DFT results

[r²SCAN] O8Si3Sn (space group Immm, No. 71), Bi dopant on a Sn site, 1 in every 4 substituted: a-axis lattice constant = 5.682 Å, lattice constant b = 6.050 Å, unit-cell parameter c = 6.308 Å, average distance from the dopant site to its 6 nearest neighbors = 2.105 Å, ΔV_atom/V_atom = 2.018 %
[PBEsol] gold (Au), substitutional Cu, 1 in every 27 substituted: a-axis lattice constant = 4.066 Å, average distance from the dopant site to its 12 nearest neighbors = 2.835 Å, ΔV_atom/V_atom = -1.022 %
[r2SCAN+rVV10] Nb2WMoS8 (space group Pmm2), Ta substituting for Nb (site 2 of 2), 1 in 4: a-axis lattice constant = 3.261 Å, lattice constant b = 12.12 Å, unit-cell parameter c = 5.650 Å, average distance from the dopant site to its 6 nearest neighbors = 2.447 Å, ΔV_atom/V_atom = 0.223 %
[PBE] AlAuC2N4 (space group C2/m, No. 12), B dopant on a C site, 25% B doping: a-axis lattice constant = 9.849 Å, lattice constant b = 3.126 Å, unit-cell parameter c = 6.249 Å, average distance from the dopant site to its 2 nearest neighbors = 1.342 Å, ΔV_atom/V_atom = -2.558 %
[PBE] ilmenite-type LN: a-axis lattice constant = 5.242 Å, unit-cell parameter c = 14.43 Å, volumetric mass density = 4.291 g/cc, average nearest-neighbor distance = 1.947 Å, mean bond length at the Nb site for 3-fold coordination = 1.893 Å [observed: a = 5.212, c = 14.356 Å (diffraction); LiNbO3 (R3c): density 4.64 g/cm³ (298 K)]
[PBEsol] C4NbSi3 (space group P3m1, No. 156), N dopant on a C site (site 4 of 4), 6.25% N doping: a-axis lattice constant = 3.119 Å, unit-cell parameter c = 10.63 Å, average distance from the dopant site to its 4 nearest neighbors = 1.946 Å, ΔV_atom/V_atom = -0.498 %
[PBE] CoFe2Ni (space group Pmmm, No. 47): a-axis lattice constant = 2.538 Å, lattice constant b = 3.490 Å, unit-cell parameter c = 5.121 Å, volumetric mass density = 8.394 g/cc, average nearest-neighbor distance = 2.507 Å, minimum interatomic distance = 2.506 Å
[PBEsol] Al2InN6Y3 (space group P31m, No. 157), O dopant on a N site (next to 1 In and 3 Y), 8.33% O doping: a-axis lattice constant = 6.203 Å, unit-cell parameter c = 5.330 Å, average distance from the dopant site to its 4 nearest neighbors = 2.194 Å, ΔV_atom/V_atom = 0.097 %
[PBEsol] Mg2MnSe3 (space group C2/m, No. 12), Sb dopant on a Se site (site 2 of 2), 1 in every 18 substituted: a-axis lattice constant = 6.631 Å, lattice constant b = 11.51 Å, unit-cell parameter c = 3.850 Å, average distance from the dopant site to its 6 nearest neighbors = 2.784 Å, ΔV_atom/V_atom = 0.938 %
[PBEsol] NSc3Te3 (space group P-62m, No. 189), S dopant on a N site, 1 in every 4 substituted: a-axis lattice constant = 7.144 Å, unit-cell parameter c = 3.801 Å, average distance from the dopant site to its 3 nearest neighbors = 2.370 Å, ΔV_atom/V_atom = 1.693 %
[PBEsol] CoFeNi (space group Imm2, No. 44): a-axis lattice constant = 2.444 Å, lattice constant b = 3.515 Å, unit-cell parameter c = 7.459 Å, volumetric mass density = 8.992 g/cc, average nearest-neighbor distance = 2.444 Å, minimum interatomic distance = 2.444 Å
[PBE] Al2In2GaP5 (space group Pm): a-axis lattice constant = 6.959 Å, lattice constant b = 4.017 Å, unit-cell parameter c = 16.58 Å
[PBEsol] 21R-SiC (space group R3m), Ga substituting for Si (site 2 of 7), 4.76% Ga: a-axis lattice constant = 3.090 Å, unit-cell parameter c = 53.05 Å, average distance from the dopant site to its 4 nearest neighbors = 1.996 Å, ΔV_atom/V_atom = 0.866 %
[PBE] BiBrCdS2 (space group C2/m, No. 12), Cl dopant on a S site (4-fold site), 1 in every 12 substituted: a-axis lattice constant = 13.22 Å, lattice constant b = 4.139 Å, unit-cell parameter c = 9.706 Å, average distance from the dopant site to its 4 nearest neighbors = 2.915 Å, ΔV_atom/V_atom = 1.716 %
[PBEsol] AgN4Sc2Ti (space group P-6m2, No. 187), C dopant on a N site (5-fold site), 25% C doping: a-axis lattice constant = 3.547 Å, unit-cell parameter c = 9.543 Å, average distance from the dopant site to its 5 nearest neighbors = 2.188 Å, ΔV_atom/V_atom = 1.928 %
[PBEsol] HfO6Sr2Ti (space group P4mm, No. 99): a-axis lattice constant = 5.624 Å, unit-cell parameter c = 4.087 Å, volumetric mass density = 6.391 g/cc, average nearest-neighbor distance = 2.079 Å, mean bond length at the Sr site for 12-fold coordination = 2.844 Å
[PBEsol] α-aluminium fluoride: a-axis lattice constant = 4.974 Å, unit-cell parameter c = 12.53 Å [observed: a = 4.92 Å (hexagonal)]
[PBE] CuInSSe (space group P3m1): a-axis lattice constant = 4.071 Å, unit-cell parameter c = 6.650 Å, volumetric mass density = 5.034 g/cc, average nearest-neighbor distance = 2.431 Å, minimum interatomic distance = 2.366 Å
[PBEsol] ZrNbO4 (space group P-4m2): a-axis lattice constant = 3.558 Å, unit-cell parameter c = 5.059 Å
[PBEsol] HfTiGe2 (space group Amm2): a-axis lattice constant = 7.479 Å, lattice constant b = 3.802 Å, unit-cell parameter c = 4.774 Å, volumetric mass density = 9.091 g/cc, average nearest-neighbor distance = 2.638 Å, minimum interatomic distance = 2.606 Å
[PBE+D3(BJ)] S7TeW4 (space group P3m1, No. 156), Mo dopant on a W site (site 4 of 4), 1 in every 12 substituted: a-axis lattice constant = 3.193 Å, unit-cell parameter c = 24.66 Å, average distance from the dopant site to its 6 nearest neighbors = 2.415 Å, ΔV_atom/V_atom = -0.022 %
[r²SCAN] AlHf (space group P4/mmm, No. 123), Nb dopant on a Hf site, 25% Nb doping: a-axis lattice constant = 2.945 Å, unit-cell parameter c = 4.155 Å, average distance from the dopant site to its 12 nearest neighbors = 2.942 Å, ΔV_atom/V_atom = -2.765 %
[PBE] rock-salt PbTe (space group Fm-3m): a-axis lattice constant = 6.567 Å, volumetric mass density = 7.854 g/cc, average nearest-neighbor distance = 3.283 Å, mean bond length at the Te site for 6-fold coordination = 3.283 Å [observed: a = 6.452 Å (300 K), density 8.16 g/cm³ (given as specific gravity)]
[PBEsol] InGa2Sb3 (space group Imm2): a-axis lattice constant = 4.417 Å, lattice constant b = 13.25 Å, unit-cell parameter c = 6.251 Å, volumetric mass density = 5.624 g/cc, average nearest-neighbor distance = 2.673 Å, minimum interatomic distance = 2.648 Å
[PBE] Ge2MgO6Zn (space group R3, No. 146): a-axis lattice constant = 5.023 Å, unit-cell parameter c = 14.02 Å, volumetric mass density = 5.381 g/cc, average nearest-neighbor distance = 1.922 Å, mean bond length at the Ge site for 6-fold coordination = 1.932 Å
[PBE] hexagonal cadmium selenide: a-axis lattice constant = 4.383 Å, unit-cell parameter c = 7.154 Å [observed: a = 6.05 Å]
[PBE] Ge (space group P-3m1), In substituting for Ge, under -2% of biaxial strain in the (0001) plane, 1 in 36: a-axis lattice constant = 3.983 Å
[PBEsol] tetragonal hafnia, F dopant on an O site, 25% F doping, -3% biaxial strain in the (001) plane: a-axis lattice constant = 3.446 Å, average distance from the dopant site to its 2 nearest neighbors = 2.232 Å, ΔV_atom/V_atom = 2.233 %
[rev-vdW-DF2] r-boron nitride: a-axis lattice constant = 2.511 Å, unit-cell parameter c = 9.713 Å [observed: a = 2.504, c = 10 Å (r-BN, 298 K, X-ray structural analysis)]
[PBE] Cd2HgS2Se (space group P3m1, No. 156): a-axis lattice constant = 4.272 Å, unit-cell parameter c = 10.48 Å
[rev-vdW-DF2] CuSb4AlTe8 (space group C2/m): a-axis lattice constant = 26.79 Å, lattice constant b = 4.240 Å, unit-cell parameter c = 7.314 Å, volumetric mass density = 6.418 g/cc, average nearest-neighbor distance = 2.906 Å, interaxial angle β in the conventional cell = 95.32 °
[PBEsol] copper cobalt sulfide (CuCo2S4) (space group I4_1/amd, No. 141): a-axis lattice constant = 6.597 Å, unit-cell parameter c = 9.325 Å